Simulation summary

| compound | space group | case | theory | remark | result | lab value |
|---|---|---|---|---|---|---|
| Sc2BN3 | P3m1 | - | r2SCAN | - | volume 11.9 Å3/atom | - |
| zinc-blende GaSb | F-43m | - | PBEsol+D3(BJ) | - | heat of formation -0.07 eV/atom | formation enthalpy = -41.8 kJ/mol, or -0.217 eV/atom (298 K) |
| WMoS4 | R3m | - | GFN1-xTB (tight binding) | doubtful: it relaxed to a cell whose proportions differ from the given one's by over 8% | hole effective mass (harmonic mean over directions) 0.664 m0 | - |
| B2 AgMg | Pm-3m | - | r2SCAN | - | density of states within about 0.4 eV of the Fermi energy 0.271 states/eV per atom | - |
| Pt5SSe5Te4 | P3m1 | -2% biaxial strain in the (0001) plane | PBE+D3(BJ) | - | unit-cell parameter a 3.799 Å; length of lattice vector c 25.09 Å; ρ 10.13 g cm⁻³; average distance from each atom to its closest neighbor 2.562 Å; minimum first-shell coordination distance d$_{min}$ of Pt 2.488 Å; longest Pt bond length in the first coordination shell 2.634 Å | - |
| C$_2$SiW | P3m1 | (0001) in-plane biaxial strain of -3% | PBE | - | volume 11.1 Å3/atom | - |
| CrMoS$_4$ | P-6m2 | (0001) in-plane biaxial strain of -1.2% | PBE+D3(BJ) | - | unit-cell parameter a 3.050 Å; length of lattice vector c 12.03 Å; ρ 4.733 g cm⁻³; average distance from each atom to its closest neighbor 2.333 Å; minimum first-shell coordination distance d$_{min}$ of Mo 2.380 Å; longest Mo bond length in the first coordination shell 2.380 Å | - |
| Ge$_3$SiTi$_2$ | C222 | (001) in-plane biaxial strain of +2% | PBEsol | - | volume 15.6 Å3/atom | - |
| PtNiGe2 | Pmc21 | - | PET-MAD-S 1.6 (machine-learned potential) | - | volume 14.9 Å3/atom | - |
| AsTa | F-43m | - | HSEsol | - | theoretical VBM–CBM gap 0.00 eV | - |
| BiLiTe$_2$ | R-3m | - | SevenNet-0 (machine-learned potential) | - | K$_0$ 32 GPa | - |
| CO$_6$Sn$_2$ | C222 | - | optB88-vdW | - | theoretical VBM–CBM gap 1.75 eV | - |
| beta-Ni$_3$Sb | - | - | PBE | - | lowest optical phonon frequency at Γ (imaginary shown as negative) 156.5 1/cm | - |
| cubic perovskite CaFeO3 | Pm-3m | - | LDA | - | density of states within about 0.2 eV of the Fermi energy 0.243 states/eV per atom; spin polarization near the Fermi level -34.51 %; maximum local spin moment 2.306 μ_B | CaFeO3 (Pnma): ordered moment = 3.5 μB (for Fe, the larger of two Fe moments, in a spiral model, at 15 K, by neutron diffraction, on a powder) |
| Al$_2$CaHfO$_6$ | Imm2 | uniaxial [100] strain of +2.4% | PBEsol | - | theoretical E$_g$ (direct) 4.054 eV | - |
| Ge$_3$Sn | P-3m1 | - | PBE | - | lowest optical phonon frequency at Γ (imaginary shown as negative) 36.58 1/cm | - |
| F$_4$H$_3$K | R-3c | uniaxial [1-100] strain of +3% | PET-MAD-S 1.6 (machine-learned potential) | doubtful: it relaxed to a cell whose proportions differ from the given one's by over 8% | volume 11.6 Å3/atom | unstrained F4H3K (R-3c): volume = 11.86 Å³/atom (diffraction) |
| B$_2$NP | P-4m2 | - | PBEsol | - | ρ 3.211 g cm⁻³; average distance from each atom to its closest neighbor 1.728 Å; unit-cell parameter a 2.886 Å; length of lattice vector c 4.134 Å; average distance from the B site to its 4 nearest neighbors 1.781 Å | - |
| NiPtSi$_2$ | Pmn2$_1$ | - | LAK | - | density of states within about 0.2 eV of the Fermi energy 0.271 states/eV per atom | - |
| CCr$_2$HfN$_2$ | P3m1 | - | PBE | - | ρ 8.984 g cm⁻³; average distance from each atom to its closest neighbor 2.101 Å; unit-cell parameter a 3.086 Å; length of lattice vector c 14.46 Å; average distance from the Cr site to its 6 nearest neighbors 2.119 Å | - |
| GeSi5 | Pmma | - | GFN1-xTB (tight binding) | - | hole effective mass (harmonic mean over directions) 0.273 m0 | - |
| BiHf$_2$KO$_6$ | Pmm2 | - | r2SCAN+rVV10 | - | average electron effective mass 1.21 m0 | - |
| chalcopyrite InLiS$_2$ | I-42d | - | PBE | - | volume 23.3 Å3/atom | InLiS2 (Pna21): volume = 22.43 Å³/atom (diffraction) |
| O$_7$P$_2$Si | P6$_3$/m | - | PBE | - | volume 12.0 Å3/atom | O7P2Si (P21/c): volume = 10.88 Å³/atom (diffraction) |